ScHf2TiFe4Sn4 (Pm) / DFT (r2SCAN) / magnetic moment: 0.0 μB/atom
InWN₃ (C2/m) / DFT (r2SCAN) / computed least direct gap: 2.47 eV
ZnNbF₆ (P4₂/m) / DFT (r2SCAN) / volume: 14 Å³/atom
Mg₂BeSi₃N₆ (Cc) / G0W0@r2SCAN, before the exciton / computed band gap by G0W0, before the exciton: 6.70 eV
AsTeCl(103) surface (Pnma) / r2SCAN+rVV10 / surface energy: 0.3 J/m2
YFeOs (Pnma) / DFT (r2SCAN) / magnetic moment: 0.0 μB/atom
Mn2Ga2O5 (P63/mmc) / r2SCAN+U / lead of parallel spins over the best other order: -140 meV per magnetic atom
HfCo2Bi (Fm-3m) / r2SCAN+rVV10 / formation energy: 0.0 eV/atom
Ca5P3 (Pnma) / r2SCAN+rVV10 (remark: the magnetic order is undecided) / largest atomic moment: 0.07 μB
Sr₂MoO₅ (C2/m) / DFT (r2SCAN) / volume: 13 Å³/atom
Th3CdAs2 (Cmcm) / r2SCAN+rVV10 / volume: 28 Å³/atom
RuOs₂O₆ (Pnnm) / DFT (r2SCAN) / bulk modulus: 283 GPa
BeGe₂P₂ (P4̄) / r2SCAN+rVV10 / formation energy: -0.2 eV/atom
gamma-GaSe (R3m) / QSGW with the vertex / least direct gap by QSGW with the vertex: 2.21 eV / band gap by QSGW with the vertex: 2.21 eV [lab value: band gap 2.0 eV]
Sr₂Zn₂SiN₄ (P2₁/c) / DFT (r2SCAN) / volume: 18 Å³/atom
CrNbN (P4/nmm) / DFT (r2SCAN) / largest atomic moment: 1.33 μB / magnetisation: 0.00 T / size of the spin polarisation at Fermi level: 0.00 % / lead of parallel spins over the best other order: -50 meV per magnetic atom